Calculated properties

## Sc5Pd (space group C2/m)
r²SCAN results
remark: without LO-TO splitting
highest zone-center phonon frequency: 232 cm-1

## YRh3Al2 (space group P6/mmm)
PET-OMat-S (machine-learned potential) results
remark: without LO-TO splitting
highest zone-center phonon frequency: 404 cm-1

## In3AlP4 (space group I-42m), on the lattice of In3AlAs4
HSE06 results
remark: without LO-TO splitting
highest zone-center phonon frequency: 355 cm-1

## Y6P3TeS2 (space group C2/m), +3.38% shear strain between [100] and [010]
r²SCAN results
remark: without LO-TO splitting
highest zone-center phonon frequency: 347 cm-1

## V3Ru (space group Immm), on the lattice of Nb3Ru
PBEsol results
remark: without LO-TO splitting
highest zone-center phonon frequency: 227 cm-1

## BrF5 (bromine pentafluoride) (space group Cmc2_1), at 4.5 GPa
PBEsol+D3(BJ) results
remark: without LO-TO splitting
highest zone-center phonon frequency: 673 cm-1

## As2Se3 (space group C2/m), -3% uniaxial strain along [100]
HSE06+D3(BJ) results
remark: without LO-TO splitting
highest zone-center phonon frequency: 261 cm-1

## Pt7Ni (space group Fm-3m)
EAM (force field) results
remark: without LO-TO splitting
highest zone-center phonon frequency: 189 cm-1

## ordered Ba0.5Sr0.5La2CdO5 (space group I422)
r²SCAN results
remark: without LO-TO splitting
highest zone-center phonon frequency: 631 cm-1

## EuGe2-type barium disilicide, +0.75% biaxial strain in the (10-10) plane
HSE06 results
remark: without LO-TO splitting
highest zone-center phonon frequency: 409 cm-1
experiment: BaSi2 (orthorhombic, Pnma): highest zone-centre phonon = 486 cm⁻¹ (film, Raman microscopy)

## In4Se3S (space group R3m), at 1.5 GPa
r²SCAN+D3(BJ) results
remark: without LO-TO splitting
highest zone-center phonon frequency: 276 cm-1

## Ti2RhPtGa2 (space group P-6m2), +2.4% biaxial strain in the (0001) plane
r²SCAN results
remark: without LO-TO splitting
highest zone-center phonon frequency: 305 cm-1

## Sn7Si (space group R3m), +1.5% biaxial strain in the (11-20) plane
GFN1-xTB (tight binding) results
remark: without LO-TO splitting
highest zone-center phonon frequency: 319 cm-1

## Ta4GaC2As (space group P-6m2)
MACE-MPA-0 (machine-learned potential) results
remark: without LO-TO splitting
highest zone-center phonon frequency: 536 cm-1

## PNO (space group Cc)
PBEsol results
remark: without LO-TO splitting
highest zone-center phonon frequency: 1277 cm-1

## LiBiOSe (space group P4/nmm)
LDA results
remark: without LO-TO splitting
highest zone-center phonon frequency: 478 cm-1